Simulation summary

When C1 Mo1 N1 Ru1 [No. 187] (under 2 GPa) is calculated with DFT (PBE), the calculated band-gap energy is 0.0 eV.

When Na₂O (sodium oxide) [No. 194] is calculated with revPBE+D3 (remark: doubtful: it relaxed to a cell whose proportions differ from the given one's by over 8%), the calculated band-gap energy is 1.8 eV.

When ordered Ga₀.₁₂₅Al₀.₈₇₅ [No. 65] (ε = -3% along [010], all other strain components zero) is calculated with DFT (PBEsol), the calculated band-gap energy is 0.0 eV.

When Sc₅Ge₃ (scandium germanide) [No. 193] is calculated with LDA (VWN), the calculated band-gap energy is 0.0 eV.

When InGa₃Al₂P₆ (indium gallium aluminum phosphide) [No. 6] is calculated with HSE06@PBE, the calculated band-gap energy is 2.2 eV.

When C1 Si1 Sn2 [No. 156] (under 4.5 GPa) is calculated with PW91, the calculated band-gap energy is 0.0 eV.

We ran DFT (LDA) on CaAgGaSb₂ (calcium silver gallium antimonide) [No. 156] ((0001)-plane biaxial strain: +2%, cell clamped out of plane) and found that its calculated band-gap energy is 0.0 eV.

We ran DFT (LDA) on ordered Hf₀.₅Zr₀.₅O₂ [No. 65] (under 12 GPa) and found that its calculated band-gap energy is 3.8 eV.

When Ag₂CuSn intermetallic [No. 156] is calculated with PBE+rVV10L, the calculated band-gap energy is 0.0 eV.

We ran DFT (PBE) on double perovskite Ba₂YBiO₆ (in the unit cell of Ba₂YNbO₆) and found that its calculated band-gap energy is 2.5 eV.

We ran hybrid DFT (HSE06) on InGa3Sb4 [Pm] (-3% uniaxial strain along [001]) (remark: doubtful: the step to a band edge, which was taken from another method's bands, may not hold here) and found that its calculated band-gap energy is 0.0 eV. Measurements on unstrained Ga0.75In0.25Sb (alloy, F-43m) find a band gap of 0.5 eV (polycrystal, 300 K, electrical and optical).

We ran GW (G₀W₀@PBEsol) on B1 N1 [No. 187] (strained +1.5% in shear between [11̄00] and [0001]) and found that its calculated band-gap energy is 5.9 eV. As measured, unstrained B1 N1 (P-6m2) has an optical gap of 6.04 eV (deep-UV cryogenic micro-photoluminescence of the exciton).

We ran hybrid DFT (HSE06) on Ge1 Hf1 O8 Ti2 [No. 89] and found that its calculated band-gap energy is 1.7 eV.

When SnC (tin carbide) [No. 186] is calculated with GW (G₀W₀@PBE), the calculated band-gap energy is 1.3 eV.

We ran GW (G₀W₀@PBE) on TiSnS₄ (titanium tin sulfide) [No. 164] (+0.8% (0001) biaxial strain) and found that its calculated band-gap energy is 1.1 eV.

When PbSrHf2O6 [P4/mmm] (at 12 GPa) is calculated with GW (G₀W₀@PBE), the calculated band-gap energy is 4.2 eV.

We ran r²SCAN+D3(BJ) on H2 O4 Te1 [No. 19] ((001)-plane biaxial strain: -2.25%, cell clamped out of plane) and found that its calculated band-gap energy is 2.3 eV.

We ran DFT (LDA) on YAl2Si2 [P-3m1] and found that its calculated band-gap energy is 0.0 eV. In experiments on it, the band gap is 0 eV (CaAl2Si2 type, a metal, no gap).

When BaHfTi₂O₇ (barium hafnium titanium oxide) [No. 74] is calculated with DFT (PBEsol), the calculated band-gap energy is 2.6 eV.

We ran rev-vdW-DF2 on TaReSe₄ (tantalum rhenium selenide) [No. 187] and found that its calculated band-gap energy is 0.0 eV.

We ran PBEsol0 on ordered Sn₀.₅Ge₀.₅Sb₂Te₄ [No. 8] (uniaxial strain ε = +2% along [001]) (remark: doubtful: the step to a band edge, which was taken from another method's bands, may not hold here) and found that its calculated band-gap energy is 1.2 eV.

We ran DFT (PBEsol) on CdCu3O4 [Pm] (at 15 GPa) and found that its calculated band-gap energy is 0.0 eV.

We ran PBE+rVV10L on Ge2 Ir1 Ni2 Pd1 Si2 [No. 6] (+1.5% (001) biaxial strain) and found that its calculated band-gap energy is 0.0 eV.

When D03 Fe₃Ga ((110)-layered antiferromagnetic order) is calculated with TPSS, the calculated band-gap energy is 0.0 eV.